Calculations on MnSn$_{4}$Ti (space group P6$_{2}$22) with DFT (r2SCAN) yield an atomic volume of 22 Å³/atom. With HSEsol, we obtain for KTP-type GeKO$_{5}$P a computed band gap of 5.9 eV. Calculations on AlDyPt$_{2}$Si (space group P4/nmm) with DFT-PBE (remark: 4f moments left out) yield a total magnetic moment per atom of 0.0 μB per atom. With DFT (r2SCAN), we obtain for Fe$_{2}$Mn$_{5}$S$_{8}$ (space group P-42m) an E$_{f}$ of -0.9 eV/atom. In experiments on CuSCN (rhombohedral beta-CuSCN, R3m), the smallest direct gap is 3.84 eV (film, UV-vis absorption). With hybrid DFT (HSE06), we obtain for CuSCN (space group P63mc) a computed E$_{g}$^dir of 3.63 eV. Calculations on Ag$_{3}$BiSe$_{3}$ (space group R3c) with r2SCAN+rVV10 yield a computed band gap of 0.6 eV. Experimentally, MnO (Fm-3m) has an ordered moment of 4.79 μB (for Mn). With DFT (r2SCAN), we obtain for zinc-blende MnO a maximum local magnetic moment of 3.86 μ_B, a net magnetization of 0.00 T and a FM stabilisation energy against the most favourable competing order of -277 meV per magnetic atom. Calculations on NaSmVO4 (space group P-421m) with r2SCAN+U yield an atomic volume of 12 Å³/atom.